Computed values

| Formula | measured | Functional | Atomic volume [Å³ per atom] |
|---|---|---|---|
| alpha-La2S3 | volume 25.78 Å³/atom (diffraction) | PBE0 | 25.0 |
| orthorhombic Cd2SnO4 | volume 12.51 Å³/atom (diffraction) | MS2 | 12.7 |